Simulation summary

Ba3Ti2S6 (barium titanium sulfide) (space group No. 139) / PBEsol / net spin moment 0.0 Bohr magnetons per atom
VSnS3Se (space group No. 156), on the lattice of VPtS3Se / SCAN+rVV10 / net spin moment 0.2 Bohr magnetons per atom
Li2TeI6 (space group P-31m) / optB88-vdW / computed VBM–CBM gap 1.4 eV
CsAlSe2 (cesium aluminum selenide) (space group No. 40), on the lattice of CsAlTe2 / PBEsol / lowest Γ-point phonon frequency excluding acoustic modes (imaginary reported as negative) 12.42 1/cm / direction-averaged optical dielectric constant 3.339 / zero-frequency electronic refractive index (directional average) 1.827
D019 Fe3Sn (space group No. 194), -1.2% biaxial strain in the (0001) plane / PBEsol / near-Fermi-level density of states (DOS, window half-width ≈ 0.2 eV) 0.612 states/eV per atom / spin polarization near the Fermi level -16.85 % / largest atomic spin magnetic moment 2.216 μB / strain energy E_s 2.895 meV/atom / average in-plane stress (tensile positive) -3.285 GPa [lab value: unstrained Fe3Sn (P63/mmc): ordered moment 2.27 μB (single crystal, for Fe, 2 K, SQUID saturation magnetisation per Fe)]
NaCdAs (sodium cadmium arsenide) (space group No. 216) / PBEsol (remark: without LO-TO splitting) / highest phonon wavenumber at q = 0 (without LO–TO splitting) 204 1/cm
Ga4Si (gallium silicide) (space group No. 87) / HSE06 (remark: without LO-TO splitting) / highest phonon wavenumber at q = 0 (without LO–TO splitting) 170 1/cm
B3P2Sb (space group P3m1), +0.5% biaxial strain in the (0001) plane / PBEsol / computed lowest direct band-gap energy E_dir 1.508 eV
BaPb3Se4 (barium lead selenide) (space group No. 65), on the lattice of BaPb3S4 / MN15 / computed lowest direct band-gap energy E_dir 2.258 eV
B2 iron monoaluminide / PBEsol (remark: without LO-TO splitting) / highest phonon wavenumber at q = 0 (without LO–TO splitting) 360 1/cm
CaSnF6 (calcium tin fluoride) (space group No. 149), at 16 GPa / LDA (remark: without LO-TO splitting) / highest phonon wavenumber at q = 0 (without LO–TO splitting) 660 1/cm
HfSnSSe3 (space group Cm) / LDA / lowest Γ-point phonon frequency excluding acoustic modes (imaginary reported as negative) 23.11 1/cm
intermetallic Ru2ZnAl3 (space group No. 65) / PET-OMAD-S (machine-learned potential) / V/N 13 Å^3/atom
tetragonal lead titanium oxide, +3% biaxial strain in the (100) plane / HSE06 / computed lowest direct band-gap energy E_dir 3.793 eV
Ta3MoSiP3 (space group No. 38) / PET-OMAD-S (machine-learned potential) / shear modulus (VRH average) 112.4 GPa / E_VRH 283.2 GPa / Poisson's ratio (Voigt–Reuss–Hill average) 0.260 / polycrystalline longitudinal sound velocity 5.796 km s⁻¹ / speed of sound (shear waves, polycrystal) 3.300 km s⁻¹ / Debye characteristic temperature from elastic data 440.1 K
intermetallic W2IrCo (space group No. 123) / r²SCAN / E_f 0.0 eV atom⁻¹